Calculated properties

Compound  Space group  Case  Functional  Remark  Result
Ti3AuO  Pm-3m, #221  -  GGA-PBEsol  the magnetic order is undecided  net magnetic moment 0.17 μB per atom
Zn2VO4  Imma  (110) surface  r²SCAN  on (110), next to O and Zn  barrier to splitting adsorbed H2 in r2SCAN 0.40 eV; barrier to splitting gaseous H2 in r2SCAN 0.274 eV; transition-state energy for splitting H2 in r2SCAN 0.27 eV
CdZnPb2Sb4  I-4, #82  -  r²SCAN+rVV10  -  density 6.55 g/cm³; energy above competing phases 97 meV/atom; cohesive energy 2.52 eV/atom; states at Fermi level 0.08 per eV per atom
GaSiSe3  P-31m, #162  neutral selenium vacancy (V_Se), Se-rich  r²SCAN+rVV10  -  formation energy 2.01 eV
Lu2MgS4  Fd-3m  -  an estimate of Ce³⁺'s light (PBEsol ΔSCF and a learned potential's force constants)  -  estimated Stokes shift of Ce³⁺ 0.35 eV; estimated width of each of Ce³⁺'s two emission bands at 300 K 234 meV
Hf3ZrN4  P63/mmc  interstitial F  r²SCAN  -  binding energy of one added F atom 1.47 eV; volume that one added F atom takes up 10.1 Å³; change of the cell's net moment with one F atom added 0.00 μB
Hg8Cd7PdO16  C2/m, #12  -  GGA-PBEsol  the magnetic order is undecided  net magnetic moment 0.01 μB per atom
Mg8ScIr7F48  R-3, #148  -  r²SCAN  the magnetic order is undecided  net magnetic moment 0.12 μB per atom
CdBeS2(320) slab  Pna21, #33  -  r²SCAN  -  surface energy 0.48 J/m²
Ag2Ga2Te3S  C2, #5  -  r²SCAN+rVV10  -  volume 27.6 Å³ per atom
melilite Sr2CoSi2O7  -  -  r²SCAN  -  bulk modulus 97 GPa
Zn3Al2Se6  R3, #146  -  r²SCAN+rVV10  -  volume 23.5 Å³ per atom